Simulation summary

According to vdW-DF3-opt1, Rb2LaAgI6 [P-3m1] has a volume of 42 Å³/atom.

At the SevenNet-0 (machine-learned potential) level, the W-Mo-Ru-Cu compound WMoRu5Cu [Amm2, #38] shows a volume of 14 Å³/atom.

At the OFR2 level, CuAlS2 [P-4m2] shows a volume of 18 Å³/atom. Experimentally, CuAlS2 (I-42d) has a volume of 18.57 Å³/atom (diffraction).

At the r2SCAN meta-GGA level, GaIn2Cd3P3Se3 [Cm, #8] (at 2 GPa) shows a volume of 25 Å³/atom.

According to DFT (PBEsol), CoNiW2As4 [P-3m1] has a volume of 15 Å³/atom.

At the GFN1-xTB (tight binding) level, ordered Ge0.5Si4.5C [Pmm2, #25] (+2.4% uniaxial strain along [100]) shows a volume of 18 Å³/atom.

According to r2SCAN meta-GGA, ordered Mg0.5Zn0.5O [P4/mmm, #123] has a volume of 10 Å³/atom.

At the MACE-MPA-0 (machine-learned potential) level, Ga2Al2B2Sb5P [C2] shows a volume of 24 Å³/atom.

According to PET-MAD-S 1.6 (machine-learned potential), aluminum selenide (Al2Se3) [Cc, #9] has a volume of 25 Å³/atom. Experiment gives Al2Se3 (Cc) a volume of 24.63 Å³/atom (diffraction).

According to GFN1-xTB (tight binding), B5P4Sb [Imm2, #44] has a volume of 13 Å³/atom.

At the r²SCAN+D3(BJ) level, arsenic (As) [P-3m1, #164] shows a volume of 25 Å³/atom. Experimentally, As (R-3m) has a volume of 21.33 Å³/atom (78 K, diffraction).

At the r2SCAN meta-GGA level, SnCd2SiAs4 [I-42m, #121] (+3.6% uniaxial strain along [100]) shows a volume of 26 Å³/atom.

At the MACE-MPA-0 (machine-learned potential) level, the Cu-Al compound CuAl4 [P-6m2, #187] shows a volume of 15 Å³/atom.

At the r²SCAN+D3(BJ) level, V3S4Se2 [P3m1, #156] shows a volume of 18 Å³/atom.

At the rev-vdW-DF2 level, SrPdAuSi2 [I-4m2] (+1.2% uniaxial strain along [110]) shows a volume of 19 Å³/atom.

At the MS0 level, GaBiTe2 [R-3m] shows a volume of 30 Å³/atom.

According to r2SCAN meta-GGA, BeZn3TeS3 [R3m] has a volume of 20 Å³/atom.

At the B3PW91 level, MgCu2GeSe4 [I-42m, #121] shows a volume of 23 Å³/atom.

According to PET-OMat-S+D3(BJ) (machine-learned potential), ZrSiO4 [I41/amd] (-1% biaxial strain in the (110) plane) has a volume of 11 Å³/atom. Experimentally, unstrained ZrSiO4 (I41/amd) has a volume of 10.88 Å³/atom (diffraction).

According to rev-vdW-DF2, Lu2S2Se [Immm] has a volume of 25 Å³/atom.

According to DFT (PBEsol), the cesium rubidium lithium fluoride CsRbLi4F6 [Cmmm, #65] has a volume of 13 Å³/atom.

According to TPSS, the Ta-Ti-W compound TaTi2W3 [P4/mmm, #123] has a volume of 16 Å³/atom.

At the r2SCAN meta-GGA level, ScAl3Si2O10 [Pnn2] shows a volume of 11 Å³/atom.

At the BEEF-vdW level, the lanthanum indium germanide LaInGe [P3m1, #156] shows a volume of 28 Å³/atom.

According to DFT-LDA, Ge2W [I4/mmm, #139] has a volume of 15 Å³/atom.

At the rVV10 level, Sb2As2TeSe5 [Cm, #8] shows a volume of 28 Å³/atom.

At the r²SCAN+D3(BJ) level, indium monosulfide (InS) [R-3m, #166] (-1% biaxial strain in the (0001) plane) shows a volume of 26 Å³/atom. When unstrained InS (Pnnm) is measured, the volume is 23.29 Å³/atom (diffraction).

According to DFT (PBEsol), Cd2SeTe [P-4m2] (-2.25% uniaxial strain along [001]) has a volume of 31 Å³/atom.

According to r²SCAN+rVV10, the lanthanum palladium manganese germanide LaPdMnGe2 [I-4m2, #119] has a volume of 19 Å³/atom.

At the DFT (PBEsol) level, the lithium yttrium lutetium fluoride LiYLuF7 [Amm2, #38] shows a volume of 16 Å³/atom.

At the HSE06 hybrid DFT level, Ga2Zn2VZrHf2 [C222, #21] shows a volume of 17 Å³/atom.

At the r2SCAN meta-GGA level, Heusler Co2FeGe (+0.8% uniaxial strain along [111]) shows a volume of 12 Å³/atom.